Calculated properties

## orthorhombic HfMoW2Si4 in Pmmm, orthorhombic
DFT-PBEsol results
DOS near EF (about ±0.2 eV): 0.556 states/eV per atom

## rhombohedral LaScP2 in R-3m, rhombohedral
r2SCAN+rVV10 results
DOS near EF (about ±0.2 eV): 0.091 states/eV per atom

## tetragonal CaScIn6 in P4/mmm, tetragonal
hybrid DFT (HSE06) results
DOS near EF (about ±0.2 eV): 0.427 states/eV per atom

## tetragonal TaCo in P4/mmm, tetragonal
HLE17 results
remark: not the ground state
DOS near EF (about ±0.2 eV): 0.403 states/eV per atom
mean magnitude of the group velocity on the Fermi surface: 5.273 10⁵ m/s
spin polarization near the Fermi level: 17.23 %
maximum local spin moment: 1.599 μB

## CoNi5 in P4/mmm, +1.5% biaxial strain in the (001) plane
r2SCAN-L results
DOS near EF (about ±0.2 eV): 1.251 states/eV per atom
spin polarization near the Fermi level: -76.10 %
maximum local spin moment: 1.748 μB

## Ce2O3 in P-3m1, -3% biaxial strain in the (11-20) plane
DFT-PBEsol results
remark: doubtful
DOS near EF (about ±0.2 eV): 1.622 states/eV per atom

## B2 RuAl in Pm-3m, +3% shear strain between [001] and [110]
DFT-PBEsol results
DOS near EF (about ±0.2 eV): 0.779 states/eV per atom
mean magnitude of the group velocity on the Fermi surface: 5.630 10⁵ m/s
strain energy per atom: 5.186 meV atom⁻¹
shear stress component: 4.181 GPa

## rhombohedral HfTi2Cr2N5 in R3m, rhombohedral, -3.6% biaxial strain in the (10-10) plane
DFT-PBEsol results
DOS near EF (about ±0.2 eV): 0.342 states/eV per atom
spin polarization near the Fermi level: -14.33 %
maximum local spin moment: 1.756 μB
strain energy per atom: 42.40 meV atom⁻¹
average in-plane stress (tensile positive): -21.14 GPa

## tetragonal TaPd6Zn in P4/mmm, tetragonal, at 6 GPa
MS-B86bl results
remark: doubtful
DOS near EF (about ±0.2 eV): 0.425 states/eV per atom

## rhombohedral Ta2W3 in R-3m, rhombohedral
AM05 results
DOS near EF (about ±0.2 eV): 0.493 states/eV per atom

## Si4GeSn3 in P3m1, +1.6% biaxial strain in the (0001) plane, other dimensions held
N12 results
DOS near EF (about ±0.2 eV): 0.032 states/eV per atom
strain energy per atom: 6.118 meV atom⁻¹
average in-plane stress (tensile positive): 2.492 GPa

## tetragonal NpRh2Ge2 in I4/mmm, tetragonal
DFT-PBEsol results
DOS near EF (about ±0.2 eV): 1.827 states/eV per atom
spin polarization near the Fermi level: 75.09 %
maximum local spin moment: 3.631 μB

## FePt2Pd6 in C2/m, +3% shear strain between [001] and [010]
DFT (r2SCAN) results
DOS near EF (about ±0.2 eV): 0.894 states/eV per atom
spin polarization near the Fermi level: -23.67 %
maximum local spin moment: 3.610 μB
strain energy per atom: 3.917 meV atom⁻¹
shear stress component: 2.821 GPa

## orthorhombic PdNi2B in Cmcm, orthorhombic
BLYP results
DOS near EF (about ±0.2 eV): 0.605 states/eV per atom

## rhombohedral PdAuSn6 in R-3, rhombohedral
r2SCAN+rVV10 results
DOS near EF (about ±0.2 eV): 0.404 states/eV per atom

## tetragonal TaZr4W5 in P4/mmm, tetragonal, on the lattice of TaNb4W5
LAK results
DOS near EF (about ±0.2 eV): 1.208 states/eV per atom

## orthorhombic CuPt2NiAl4 in Cmmm, orthorhombic
LAK results
DOS near EF (about ±0.2 eV): 0.284 states/eV per atom

## A15 Mo3Pt in Pm-3n, cubic, at 5 GPa
LDA (VWN) results
DOS near EF (about ±0.2 eV): 1.026 states/eV per atom

## tetragonal Ni2AuZn in I4/mmm, tetragonal, -0.75% biaxial strain in the (001) plane
TPSS results
remark: doubtful: the average over energy may be far from the value at the Fermi level itself, and can even change the other way
DOS near EF (about ±0.2 eV): 0.878 states/eV per atom

## tetragonal Ir5Pd in P4/mmm, tetragonal
DFT (LDA) results
DOS near EF (about ±0.2 eV): 1.084 states/eV per atom

## orthorhombic Co2NiIrAl4 in Pmm2, orthorhombic
PBEsol+SOC results
DOS near EF (about ±0.2 eV): 0.524 states/eV per atom
maximum local spin moment: 0.362 μB
largest magnitude of the atomic orbital moment μL: 0.020 μB

## NiAs-type IrSn, -0.75% biaxial strain in the (11-20) plane
hybrid DFT (HSE06) results
DOS near EF (about ±0.2 eV): 0.283 states/eV per atom
mean magnitude of the group velocity on the Fermi surface: 10.37 10⁵ m/s
strain energy per atom: 1.411 meV atom⁻¹
average in-plane stress (tensile positive): -1.691 GPa

## cubic Au3Cu in Pm-3m, cubic, +2% biaxial strain in the (111) plane, other dimensions held
optB88-vdW results
remark: doubtful
DOS near EF (about ±0.2 eV): 0.330 states/eV per atom
mean magnitude of the group velocity on the Fermi surface: 8.769 10⁵ m/s

## orthorhombic Ag7In in Fmmm, orthorhombic, on the lattice of Ag7Al
TPSS results
DOS near EF (about ±0.2 eV): 0.276 states/eV per atom

## tetragonal RbLiCoSe2 in I-4m2, tetragonal, on the lattice of RbLiCdSe2
PBEsol+SOC results
DOS near EF (about ±0.2 eV): 0.546 states/eV per atom
maximum local spin moment: 2.237 μB
largest magnitude of the atomic orbital moment μL: 0.165 μB

## tetragonal Nb5Te4 in I4/m, tetragonal, +3% uniaxial strain along [001], other dimensions held
DFT (LDA) results
remark: doubtful: the average over energy may be far from the value at the Fermi level itself, and can even change the other way
DOS near EF (about ±0.2 eV): 0.666 states/eV per atom

## D022-Mn3Ga in I4/mmm, tetragonal
DFT-PBEsol results
remark: not the ground state
DOS near EF (about ±0.2 eV): 1.080 states/eV per atom
mean magnitude of the group velocity on the Fermi surface: 2.005 10⁵ m/s
spin polarization near the Fermi level: 37.91 %
isotropic shear modulus μ (Hill approximation): 72.23 GPa
isotropic Young's modulus in the Voigt–Reuss–Hill (VRH) scheme: 193.1 GPa
maximum local spin moment: 1.949 μB
experimental value: ordered moment = 2 μB (powder, for Mn, neutron diffraction)

## tetragonal SRO (SrRuO3) in I4/mcm, tetragonal, at 3 GPa
DFT-PBEsol results
DOS near EF (about ±0.2 eV): 0.547 states/eV per atom
spin polarization near the Fermi level: -19.33 %
maximum local spin moment: 0.828 μB
experimental value: SrRuO3 (perovskite, Pnma) at ambient pressure: ordered moment = 1.4 μB (for Ru, neutron diffraction)

## hexagonal Y3NiZn2Al3 in P-62m, hexagonal, +1% uniaxial strain along [0001]
DFT (LDA) results
DOS near EF (about ±0.2 eV): 0.726 states/eV per atom

## Mn3Si in Pm-3n, spins alternating (111) planes
DFT-PBEsol results
DOS near EF (about ±0.2 eV): 1.456 states/eV per atom
maximum local spin moment: 0.579 μB
energy relative to the FM-initialized state: 5.13 meV per Mn atom
experimental value: Mn3Si (Heusler type, Fm-3m): ordered moment = 0.2 μB (for Mn, Mn II site, approximate)

## tetragonal Nb5Te2 in I4/mmm, tetragonal
vdW-DF-cx results
DOS near EF (about ±0.2 eV): 0.843 states/eV per atom

## gamma-iron, -1.5% uniaxial strain along [110]
AM05 results
DOS near EF (about ±0.2 eV): 1.123 states/eV per atom
mean magnitude of the group velocity on the Fermi surface: 3.326 10⁵ m/s
spin polarization near the Fermi level: -0.74 %
maximum local spin moment: 2.330 μB
strain energy per atom: -35.20 meV atom⁻¹
axial stress under uniaxial loading (tensile positive): 11.30 GPa
experimental value: unstrained Fe (γ, Fm-3m): ordered moment = 0.7 μB (for Fe, neutron diffraction)